First-principles data

MACE-MPA-0+D3(BJ) (machine-learned potential) run on TiBa₂SiO₆ (Fm3̄m) finished: cell volume per atom = 11.8 Å³ per atom
vdW-DF-cx run on lanthanum diiodide (I4/mmm) finished: cell volume per atom = 34.4 Å³ per atom; vs measured: volume = 35.81 Å³/atom (diffraction)
PBEsol run on NiTi₅BSi₂ (Amm2), +1% biaxial strain in the (001) plane finished: cell volume per atom = 13.6 Å³ per atom
r2SCAN run on GeTiO₃ (Pm3̄m) finished: cell volume per atom = 11.4 Å³ per atom